First-principles data

- Cl₂O₂W in Pmc2₁, -1% strain applied along the [100] axis: LDA computed direct gap Eg,dir 1.674 eV; vs experiment: unstrained Cl2O2W (Cc): band gap = 2.8 eV (UV-vis diffuse reflectance)
- ordered WS₁.₂₅Se₀.₇₅ in Pm: PBE+D3(BJ) computed direct gap Eg,dir 1.248 eV
- CdSnTe₂, nanosheet: HSE06@PBE computed direct gap Eg,dir 1.883 eV
- Li6MgCl8 in Fm-3m, -2.25% biaxial strain in the (110) plane: PBE+D4 computed direct gap Eg,dir 6.354 eV
- I₆KPb₂Tl in P4/mmm: HSE06@PBE computed direct gap Eg,dir 1.824 eV
- AlB2N3 in Cm, +2.4% shear strain between [010] and [100]: PW91 computed direct gap Eg,dir 3.257 eV
- Ga2AlP3 in I-4m2, on the lattice of Ga2AlAs3: PBE computed direct gap Eg,dir 0.978 eV
- NaZnP in P4/nmm, -3% uniaxial strain along [001]: HSE06@PBE computed direct gap Eg,dir 1.555 eV
- CuAlCl4 in P-42c, +3% shear strain between [001] and [110]: HSE06 computed direct gap Eg,dir 4.641 eV; vs experiment: unstrained CuAlCl4 (P-42c): optical gap = 4.3 eV (powder, diffuse reflectance edge)
- hexagonal BN, (0001) plane strained biaxially by +1.5%: rev-vdW-DF2 computed direct gap Eg,dir 3.449 eV; vs experiment: BN (hexagonal (layered), P63/mmc): smallest direct gap = 6.42 eV (film, 300 K, photocurrent excitation spectroscopy)
- PbSe, nanosheet, using the SnSe cell parameters: PBE computed direct gap Eg,dir 1.322 eV
- As₄BGaIn₂ in I4̄, (100) plane strained biaxially by -2%: HSE06@PBE computed direct gap Eg,dir 1.129 eV
- ordered Mg₀.₂₅Zn₀.₇₅O in Pmm2, (001) plane strained biaxially by +0.75%: BLYP+D3 computed direct gap Eg,dir 1.445 eV; vs experiment: Mg0.25Zn0.75O (alloy, P63mc): band gap = 3.83 eV (film, optical absorption)
- AuK₅PSb in P6₃mc, using the K₅AuPAs cell parameters: HSE06@PBE computed direct gap Eg,dir 1.696 eV
- ordered LiCl₀.₅Br₀.₅ in P3m1, (0001) plane strained biaxially by +1%: PBE computed direct gap Eg,dir 5.244 eV
- AuCl₂Cu in R3m, P = 1.5 GPa: GLLB-SC computed direct gap Eg,dir 1.130 eV